{"formula": "α-CaF2", "xc": "PBE", "calculated minimum direct band gap [eV]": 7.978, "expt.": "smallest direct gap = 12.1 eV (far-UV reflectance)"}
{"formula": "(100) Ga3As2Sb surface", "sg": "Imm2", "case": "film thickness 4.1 Å", "xc": "PBE0@PBE", "calculated minimum direct band gap [eV]": 2.882}